r2SCAN+U gives barium molybdenum oxide (BaMoO3) [P4/mbm] a formation energy of -2.63 eV/atom. Experiment gives BaMoO3 (cubic perovskite, Pm-3m) a formation enthalpy of -1228 kJ/mol, or -2.546 eV/atom (powder, 298.15 K, oxygen bomb calorimetry).

r2SCAN+rVV10 predicts that Sn2TaO2F5 [P-1] has a formation energy of -2.70 eV/atom.

r²SCAN gives lithium magnesium copper arsenide (Li2Mg3CuAs3) [P3m1] a density of 3.66 g/cm³, an energy above competing phases of 31 meV/atom and a cohesive energy of 3.02 eV/atom.

r²SCAN gives cadmium neptunium fluoride (CdNpF6) [P2_1/m] (remark: the magnetic order is undecided) a largest atomic moment of 2.58 μB, a magnetisation of 0.00 T and a lead of parallel spins over the best other order of 0.0 meV per magnetic atom.

a learned potential, which relaxed it where DFT didn't predicts that Hf3Ta2N7 [C2/m] has a volume, as a learned potential alone relaxes it of 13.05 Å³ per atom, a formation energy, as a learned potential alone relaxes it of -1.412 eV per atom and an energy above rivals, as a learned potential alone relaxes it of 105 meV per atom.

r2SCAN+U gives sodium lanthanum manganese oxide (NaLaMn2O6) [R32] a largest atomic moment of 2.51 μB, a magnetisation of 0.00 T and a lead of parallel spins over the best other order of -43 meV per magnetic atom.

r2SCAN+rVV10 predicts that LiBi2AuSe4 [C2/c] has a magnetic moment of 0.00 μB/atom.

GGA-PBE predicts that barium scandium actinium oxide (BaSc2Ac2O7) [I4/mmm] has a magnetic moment of 0.00 μB/atom.

r²SCAN predicts that KGaO2 [I-42d] has a formation energy of -2.04 eV/atom.

r2SCAN+U predicts that Zn3FeScO6 [R3m] has a volume of 11.6 Å³/atom.

r2SCAN+rVV10 predicts that CsNO2 [P2_1] has a formation energy of -1.05 eV/atom. In the lab, CsNO2 (cubic, Pm-3m) shows a formation enthalpy of -369.4 kJ/mol, or -0.9571 eV/atom (298 K).

HSE06 predicts that I6BrCl [P-1] has a calculated band gap of 1.80 eV.

GGA-PBE gives intermetallic Li2Ni2ZnGa3 [Pn-3m] an energy above competing phases of -10 meV/atom.

r²SCAN gives intermetallic GdMgAu5 [I-4m2] a volume of 19.3 Å³/atom.

r2SCAN+U predicts that YCrF6 [Fm-3m] has a formation energy of -3.73 eV/atom.

r²SCAN gives nickel aluminum hydride (Ni3AlH) [Pm-3m] a formation energy of -0.40 eV/atom.

r²SCAN gives zincblende AlP (no spin) a density of 2.34 g/cm³ and a cohesive energy of 4.23 eV/atom. Experimentally, AlP (F-43m) has a cohesive energy of 197.6 kcal/mol (atomization energy per formula unit). Experimentally, AlP (zincblende, F-43m) has a density of 2.38 g/cm³.

GGA-PBE predicts that intermetallic Fe4HgBi12 [Im-3] has a density of 10.67 g/cm³, an energy above competing phases of 204 meV/atom, a cohesive energy of 2.75 eV/atom and a states at Fermi level of 0.95 per eV per atom.

r²SCAN predicts that intermetallic ThCo4Ni [P-6m2] has a formation energy of -0.09 eV/atom.

HSE06 gives BiAu3I4Br2 [P-1] a calculated band gap of 1.48 eV.

r²SCAN predicts that LiAl(SO4)2 [C2] has a density of 2.31 g/cm³ and a cohesive energy of 4.78 eV/atom.

HSE06 predicts that 4H-BaMnO3 has a calculated least direct gap of 3.48 eV, a density of 6.33 g/cm³ and an energy above competing phases of 23 meV/atom. When BaMnO3 (β, hexagonal, P63/mmc) is measured, the density is 6.07 g/cm³ (pycnometry).

GGA-PBE predicts that magnesium tungsten oxide (MgWO4) [F-43m] has a volume of 26.8 Å³/atom. Experiment gives MgWO4 (P2/c) a volume of 10.98 Å³/atom (diffraction).

r²SCAN gives intermetallic Pa2V [P6/mmm] a volume of 20.0 Å³/atom.

r²SCAN gives intermetallic HgIn [R-3m] a formation energy of -0.02 eV/atom.

r²SCAN gives rubidium lithium beryllium oxide (RbLi3BeO3) [Cmcm] a formation energy of -2.10 eV/atom.

r²SCAN gives calcium beryllium oxide (CaBeO2) [I-42d] a calculated band gap of 5.48 eV.

r2SCAN+rVV10 gives potassium silver vanadium sulfide (K2AgVS4) [I-42m] a calculated least direct gap of 1.24 eV.

r²SCAN gives Rb2Sn(BO3)2 [R-3m] a density of 4.54 g/cm³, an energy above competing phases of 19 meV/atom and a cohesive energy of 5.37 eV/atom.

r2SCAN+rVV10 gives NaBiO2 [Fdd2] a formation energy of -1.49 eV/atom.

r2SCAN+rVV10 gives Co2Mn3S4Br2 [P-4m2] a density of 3.91 g/cm³, an energy above competing phases of 44 meV/atom and a cohesive energy of 4.11 eV/atom.

HSEsol gives Mg2SiSe4 [Pnma] a calculated least direct gap of 3.01 eV, a density of 4.07 g/cm³ and an energy above competing phases of -22 meV/atom.